Simulation summary

## SnTiSe$_{4}$ [P2/m], Sb$_{Sn}$, 1 in every 4 substituted
LDA results
N(E) within ~0.4 eV of E$_{F}$: 0.348 states/eV per atom

## ordered Zn$_{0.5}$Cd$_{0.5}$Te [P$\bar{4}$m2]
r2SCAN0 results
remark: doubtful: it includes the strain energy of another functional's geometry
energy relative to the composition-weighted average of CdTe and ZnTe in their F$\bar{4}$3m forms: 11.06 meV/atom

## TaNbB2 [Amm2], (010) surface, 9.8 Å film
LDA results
remark: doubtful: it includes the strain energy of another functional's geometry
E$_{surf}$: 4.59 J/m^2

## 18R-ZnS [R3m], As substituting for S (site 3 of 6), 5.56% As
r²SCAN results
calculated maximum bandgap in the neighbourhood of the Fermi energy: 2.282 eV
calculated HOMO-LUMO gap: 0.000 eV
experiment: undoped ZnS (phase not stated): band gap = 3.6 eV (300 K)

## CsCl-type cesium hydride(110) [Pm$\bar{3}$m], 10.9 Å slab
PBE results
conduction band minimum below the vacuum level: 0.79 eV

## CsCl-type FeTi(110), 12.4 Å slab
r²SCAN results
remark: doubtful
WF: 4.55 eV

## Cu$_{6}$Ni, (001) thin film, slab thickness ca. 8 Å, Miller indices {311} in the underlying cubic lattice, Au substitution at the outermost Cu positions
LDA results
WF: 5.29 eV

## WReSn$_{2}$S$_{8}$, isolated sheet
PBEsol results
WF: 5.64 eV

## AlGaInScO$_{6}$ [R3]
revPBE results
remark: doubtful: it includes the strain energy of another functional's geometry
energy relative to the composition-weighted average of In$_{2}$GaAlO$_{6}$ and Sc$_{2}$GaAlO$_{6}$ in their R3 forms: 1.790 meV/atom

## TaNbC(11$\bar{2}$0) [P3m1], 6.3 Å slab
r²SCAN results
WF: 3.45 eV

## Ni2Au3Al3 [P4mm], (110) surface, 4.6 Å film
PBE results
remark: doubtful: it includes the strain energy of another functional's geometry
E$_{surf}$: 1.00 J/m^2

## CdCl$_{2}$ (cadmium chloride), In$_{Cd}$ in a sheet, 25% In-doped
PBEsol results
remark: doubtful
total spin magnetic moment of the cell: 0.125 μB
highest spin magnetic moment among all atomic sites: 0.049 μB

## Zr$_{2}$Nb$_{2}$HfN$_{5}$ [Cm]
SevenNet-0 (machine-learned potential) results
remark: doubtful: the cell and its end members may not have kept one structure
energy relative to the composition-weighted average of Hf$_{3}$Zr$_{2}$N$_{5}$ and Nb$_{3}$Zr$_{2}$N$_{5}$ in their C2/m forms: -28.85 meV/atom

## rock-salt ZrN [Fm-3m], neutral Zr vacancy, 32-atom cell, N-rich
vdW-DF-cx results
remark: doubtful: it includes the strain energy of another functional's geometry
formation energy: -0.26 eV

## GaAl3B2As6 [Cm]
PBE+D3(BJ)+SOC results
remark: doubtful: it includes the strain energy of another functional's geometry
enthalpy of formation: -0.14 eV/atom

## ilmenite-type ZnSnO3 [R-3]
PBE results
calculated minimum direct band gap: 1.467 eV
experiment: optical gap = 3.7 eV (at an unstated temperature, by optical absorption)

## Hg$_{2}$CdSe$_{3}$ [P3m1], Ag$_{Hg}$ (site 1 of 2), 1 in every 8 substituted
PBEsol results
cell parameter a: 4.310 Å
c lattice constant: 10.58 Å
average distance from the impurity site to the 4 nearest atoms: 2.575 Å
volumetric strain based on volume per atom: -1.377 %

## SnTiS$_{4}$, (110) thin film, approximately 8 Å thick, indexed in the unit cell of the ordered structure
LDA results
ionization energy: 6.20 eV

## Pb5S4Te [I4/m], (110) surface, 13.4 Å film
HSE06@PBE results
calculated band gap: 1.28 eV

## ordered InBr$_{0.5}$I$_{0.5}$ [Amm2]
LDA results
calculated band gap: 0.65 eV

## Ag5W3 [Im-3m]
PBE results
density: 13.36 g/cm3
⟨d$_{NN}$⟩: 2.803 Å
cell parameter a: 6.472 Å
mean Ag–neighbor distance (8 nearest neighbors): 2.803 Å

## Al$_{2}$O$_{3}$ (alumina) [Pnnm], (010) surface, 14.6 Å slab
PBE results
E$_{surf}$: 1.57 J/m^2
experiment: Al2O3 (phase not stated): mean surface energy = 0.905 J/m² (polycrystal)

## CuCo(11$\bar{2}$0) [P$\bar{6}$m2], 4.9 Å slab
PBEsol results
WF: 4.54 eV

## chalcopyrite ZnSnAs2 [I-42d], (110) surface, 8.3 Å film
WC results
ionization energy: 4.88 eV

## ordered AlTe$_{0.5}$S$_{0.5}$, isolated sheet
LDA results
remark: doubtful
conduction band minimum below the vacuum level: 3.81 eV

## HgTe (mercury telluride) [P3$_{2}$21], (10$\bar{1}$0) surface, 15.1 Å slab
PBE results
conduction band minimum below the vacuum level: 4.28 eV
experiment: HgTe (F-43m): electron affinity = 5.5 eV

## δ-tungsten mononitride
PBE results
average volume per atom: 10.4 Å^3/atom
experiment: volume = 10.23 Å³/atom (diffraction)

## B1 zinc oxide
PBE results
average volume per atom: 10.1 Å^3/atom
experiment: ZnO (P63mc): volume = 11.90 Å³/atom (298 K, diffraction)

## NaLi3Cl4 [Pm-3m]
PBEsol results
remark: doubtful
static dielectric constant: 17.7

## ordered In$_{0.5}$Al$_{0.5}$P$_{0.25}$Sb$_{0.75}$ [Pmm2]
revPBE results
remark: doubtful: it includes the strain energy of another functional's geometry
enthalpy of formation: -0.18 eV/atom

## zinc-blende cadmium selenide(110) [F$\bar{4}$3m], 17.2 Å slab
RPBE results
ionization energy: 5.56 eV
experiment: CdSe (wurtzite, P63mc): ionisation energy = 6.62 eV ((110) face, photothreshold)

## V4MoWO16 [C2]
PET-OMat-S (machine-learned potential) results
highest phonon frequency at q = 0 for the cell used in the calculation: 1008 cm^-1
energy relative to the composition-weighted average of V$_{2}$WO$_{8}$ and V$_{2}$MoO$_{8}$ in their Cmm2 forms: 5.613 meV/atom